Calculations on Na3AlF6 (space group R3) with r2SCAN yield a formation energy with respect to competing phases of 14 meV atom⁻¹. With HSE06, on the structure from r2SCAN, we obtain for B3 Bi1 O6 (space group P2/c) a HSE06 electronic dielectric constant of 3.26. Experiment gives B3 Bi1 O6 (monoclinic, C2) an electronic permittivity of 2.9 (single crystal, along b, 300 K, polarized IR reflectivity).